First-principles data

With r2SCAN+rVV10, we obtain for cesium strontium uranium selenide (Cs3Sr2USe6) (C2/m, monoclinic) a volume of 35 Å³/atom.

With r2SCAN+rVV10, we obtain for rubidium potassium magnesium chloride (RbK2MgCl5) (Immm, orthorhombic) a volume of 28 Å³/atom.

With r2SCAN+rVV10, we obtain for RbLi2AcSb2 (P-3m1) a volume of 32 Å³/atom.

Calculations on lithium silver mercury fluoride (Li2AgHgF6) (P1, triclinic) with r2SCAN yield a volume of 13 Å³/atom.

Calculations on calcium rhodium gold germanide (Ca2RhAu3Ge4) (P-4m2, tetragonal) with r2SCAN yield a volume of 20 Å³/atom.

Calculations on the La-Mg-Ir compound La3MgIr (P-1, triclinic) with r2SCAN yield a volume of 31 Å³/atom.

With r2SCAN, we obtain for Ba3Pd4Al7 (C2/m) a volume of 23 Å³/atom.

Calculations on cobalt distannide (Fm-3m, cubic) with r2SCAN yield a volume of 19 Å³/atom. In experiments on CoSn2 (I4/mcm), the volume is 18.42 Å³/atom (diffraction).

With r2SCAN, we obtain for Mg2IrCu (P4/mmm) a volume of 15 Å³/atom.

Calculations on the Ba-Ca compound Ba17Ca12 (I-43m, cubic) with r2SCAN yield a volume of 58 Å³/atom.

Calculations on the Ag-In-Sn compound Ag2In8Sn (P-1, triclinic) with r2SCAN yield a volume of 25 Å³/atom.

With r2SCAN+U, we obtain for WSi2O6 (C2/c) a volume of 12 Å³/atom.